Simulation summary

| Formula | Symmetry | Functional | K0 [GPa] | observed |
|---|---|---|---|---|
| NaCrTe2 | P-3m1 | r²SCAN | 39 | - |
| Rh6TlSb4 | P-6m2 | r²SCAN | 152 | - |
| GeSi2Se6 | C2/c | r2SCAN+rVV10 | 27 | - |
| Fe2GeO5 | P-1 | r2SCAN+U | 143 | - |
| GeIrTe | Pbca | r²SCAN | 137 | - |
| SrAg9Ga2 | I4_1/amd | r²SCAN | 81 | - |
| Ba16Mn7CrO32 | C2/m | r2SCAN+U | 103 | - |
| Hg3TeS2 | Imm2 | r2SCAN+rVV10 | 53 | - |
| Sc4C2As | Cmcm | r²SCAN | 121 | - |
| ZrTeS | P3m1 | r2SCAN+rVV10 | 31 | - |
| ScMnGe | P-62m | r²SCAN | 92 | - |
| TbPt7Ge2 | I4/mmm | r²SCAN | 195 | - |
| cubic Laves phase NbCo2 | - | r²SCAN | 211 | - |
| VRh3 | Pm-3m | r²SCAN | 280 | - |
| Zr5Sn3C | P6_3/mcm | r2SCAN+rVV10 | 124 | - |
| CsPdAs | P2_1/c | r²SCAN | 27 | - |
| LiNiVO4 | P4_122 | r2SCAN+U | 135 | - |
| ZnCoFe4O8 | R3m | r2SCAN+U | 188 | - |
| In4As3Se | Pm-3m | r2SCAN+rVV10 | 74 | - |
| AlSiTe | R-3m | r2SCAN+rVV10 | 34 | - |
| Mn4Al3B2 | Cmmm | r²SCAN | 106 | - |
| TaAu5 | P4/mmm | r²SCAN | 166 | - |
| Ba3(UO2)2(As2O7)(AsO4)2 | C2/c | r2SCAN+rVV10 | 58 | - |
| TaIrTe4 | Pmn21 | r2SCAN+D4 | 35 | - |
| ordered Ta0.5Nb1.5Se | C2/m | r2SCAN+rVV10 | 138 | - |
| Ti4WIr3 | I4/mmm | r²SCAN | 235 | - |
| Ba2Sn | Pnma | r²SCAN | 22 | - |
| beta-Ti6Sn5 | - | r²SCAN | 111 | - |
| Fe3Al2Ge | P6_3/mmc | r²SCAN | 143 | - |
| NaLiO | P4/nmm | r²SCAN | 70 | - |
| zircon-type LuPO4 | I41/amd | r2SCAN+rVV10 | 169 | bulk modulus = 169.3 GPa (Hill average of elastic constants measured by Brillouin scattering) |
| In5Sn2Bi5 | C2/m | r2SCAN+rVV10 | 46 | - |